Formula  Symmetry  Case  Functional  Remark  Calculated optical gap [eV]  lab value
chalcopyrite AlAgSe₂  No. 122  r²SCAN-relaxed geometry  r2SCAN with independent particles and HSE06's gap, where absorption reaches 1 per μm  -  2.50  band gap = 2.55 eV
GaInO₃ II  -  r²SCAN-relaxed geometry  G0W0 and the Wannier-Mott model, for the lowest exciton, which may be dark or indirect  estimated for the indirect exciton, with the direct one at 3.77 eV, and with the binding by the Wannier–Mott model  3.48  GaInO3 (β-Ga2O3 type, C2/m): band gap = 3.3 eV (approximate)
K2Te  Fm-3m  on the r2SCAN+rVV10 structure  G0W0 and the Bethe-Salpeter equation, for the lowest exciton, which may be dark or indirect  -  3.52  -
Ga2Sn2S5  Pna21  on the r2SCAN structure  G0W0 and the Wannier-Mott model, for the lowest exciton, which may be dark or indirect  with the binding by the Wannier–Mott model  2.58  Ga2Sn2S5 (orthorhombic): band gap = 2.14 eV
NbCsB₂O₆  No. 31  r²SCAN-relaxed geometry  r2SCAN with independent particles and HSE06's gap, where absorption reaches 1 per μm  by direct transitions alone, 0.62 eV above the indirect gap  5.44  -
Zn₃P₂S₈  No. 118  r²SCAN-relaxed geometry  r2SCAN with independent particles and HSE06's gap, where absorption reaches 1 per μm  -  3.90  band gap = 3.12 eV (optical)
Al₂ZnO₄ spinel  No. 227  r²SCAN-relaxed geometry  r2SCAN with independent particles and HSE06's gap, where absorption reaches 1 per μm  -  6.00  -
CdSb  Pbca  on the r2SCAN+rVV10 structure  r2SCAN+rVV10 with independent particles and HSE06's gap, where absorption reaches 1 per μm  by direct transitions alone, 0.35 eV above the indirect gap  0.88  band gap = 0.5 eV
A-type Pr₂O₃  -  r²SCAN-relaxed geometry  r2SCAN with independent particles and HSE06's gap, where absorption reaches 1 per μm  by direct transitions alone, 0.59 eV above the indirect gap; 4f levels left out  5.77  optical gap = 3.9 eV (at an unstated temperature, on a single crystal)
Bi₂I₄O₁₃  No. 19  r²SCAN-relaxed geometry  r2SCAN with independent particles and HSE06's gap, where absorption reaches 1 per μm  -  4.54  -
ZrCuRbSe₃  No. 63  geometry optimized at the r²SCAN+rVV10 level  r2SCAN+rVV10 with independent particles and HSE06's gap, where absorption reaches 1 per μm  -  1.04  band gap = 0.95 eV (diffuse reflectance)
Mo₃Ni₂O₈  No. 186  cell and ions relaxed in r2SCAN+U  r2SCAN+U with independent particles and HSE06's gap, where absorption reaches 1 per μm  -  2.83  band gap = 1.7 eV (polar hexagonal A2Mo3O8 (kamiokite type), single crystal, optical transmittance)
Fe₂MgO₄  No. 74  cell and ions relaxed in r2SCAN+U  r2SCAN+U with independent particles and HSE06's gap, where absorption reaches 1 per μm  by direct transitions alone, 0.58 eV above the indirect gap  3.31  -
RbSn2Br5  I4/mcm  on the r2SCAN+rVV10 structure  G0W0 and the Bethe-Salpeter equation, for the lowest exciton, which may be dark or indirect  estimated for the indirect exciton, with the direct one at 3.77 eV  3.53  band gap = 3.08 eV (powder, diffuse reflectance)
SrBi2Nb2O9  Cmc21  on the r2SCAN structure  r2SCAN with independent particles and HSE06's gap, where absorption reaches 1 per μm  -  4.29  band gap = 3.43 eV (orthorhombic)
Ba₂B₁₀O₁₇  No. 2  r²SCAN-relaxed geometry  r2SCAN with independent particles and HSE06's gap, where absorption reaches 1 per μm  by direct transitions alone, 0.28 eV above the indirect gap  7.91  -
Ga₂MgS₄  No. 15  r²SCAN-relaxed geometry  r2SCAN with independent particles and G0W0's gap, where absorption reaches 1 per μm  -  4.06  -
Hg₃Cs₂S₄  No. 72  geometry optimized at the r²SCAN+rVV10 level  r2SCAN+rVV10 with independent particles and HSE06's gap, where absorption reaches 1 per μm  -  3.05  band gap = 2.81 eV (direct)
wurtz-stannite CdCu₂SiS₄  -  r²SCAN-relaxed geometry  r2SCAN with independent particles and HSE06's gap, where absorption reaches 1 per μm  -  2.51  band gap = 2.45 eV (wurtz-stannite, 300 K, indirect)
double perovskite WMgBa₂O₆  -  r²SCAN-relaxed geometry  G0W0 and the Bethe-Salpeter equation, for the lowest exciton, which may be dark or indirect  -  3.74  -
NbBr₅  No. 2  geometry optimized at the r²SCAN+rVV10 level  G0W0 and the Bethe-Salpeter equation, for the lowest exciton, which may be dark or indirect  estimated for the indirect exciton, with the direct one at 2.09 eV  2.01  NbBr5 (phase not stated): band gap = 2.0 eV
thio-LISICON Li₄GeS₄  -  r²SCAN-relaxed geometry  G0W0 and the Bethe-Salpeter equation, for the lowest exciton, which may be dark or indirect  estimated for the indirect exciton, with the direct one at 4.13 eV  4.06  band gap = 4.13 eV (orthorhombic)
beta-NaFeO2-type ZnGeN₂  -  r²SCAN-relaxed geometry  G0W0 and the Wannier-Mott model, for the lowest exciton, which may be dark or indirect  with the binding by the Wannier–Mott model  3.39  band gap = 3.42 eV (powder)
elpasolite FeNaCs₂Cl₆  -  at the r2SCAN+U+rVV10 geometry  r2SCAN+U+rVV10 with independent particles and HSE06's gap, where absorption reaches 1 per μm  -  3.28  band gap = 2.07 eV
chalcopyrite SnZnAs₂  -  geometry optimized at the r²SCAN+rVV10 level  r2SCAN with spin-orbit coupling, by independent particles and with the shift to HSE06's gap, where absorption reaches 1 per μm  -  0.66  band gap = 0.67 eV
In₂Li₂SiSe₆  No. 9  geometry optimized at the r²SCAN+rVV10 level  G0W0 and the Wannier-Mott model, for the lowest exciton, which may be dark or indirect  with the binding by the Wannier–Mott model  2.91  band gap = 2.54 eV (powder)
rock-salt YN  Fm-3m  on the r2SCAN structure  G0W0 and the Wannier-Mott model, for the lowest exciton, which may be dark or indirect  estimated for the indirect exciton, with the direct one at 1.55 eV, and with the binding by the Wannier–Mott model  1.10  band gap = 1.5 eV
epsilon-TeI₄  -  geometry optimized at the r²SCAN+rVV10 level  r2SCAN+rVV10 with independent particles and HSE06's gap, where absorption reaches 1 per μm  -  2.31  -
B₄C  No. 8  r²SCAN-relaxed geometry  r2SCAN with independent particles and HSE06's gap, where absorption reaches 1 per μm  by direct transitions alone, 0.69 eV above the indirect gap  4.49  B4C (R-3m): band gap = 2.09 eV (boron carbide, exact stoichiometry not stated; later revised value)
zinc-blende AlP  No. 216  r²SCAN-relaxed geometry  G0W0 and the Wannier-Mott model, for the lowest exciton, which may be dark or indirect  estimated for the indirect exciton, with the direct one at 4.43 eV, and with the binding by the Wannier–Mott model  2.62  band gap = 2.45 eV (300 K, indirect absorption edge)
cadmoselite (CdSe)  -  geometry optimized at the r²SCAN+rVV10 level  r2SCAN+rVV10 with independent particles and G0W0's gap, where absorption reaches 1 per μm  -  1.85  band gap = 1.7 eV (hexagonal)
rock-salt NaF  -  r²SCAN-relaxed geometry  r2SCAN with independent particles and HSE06's gap, where absorption reaches 1 per μm  -  8.64  band gap = 11.5 eV (approximate value)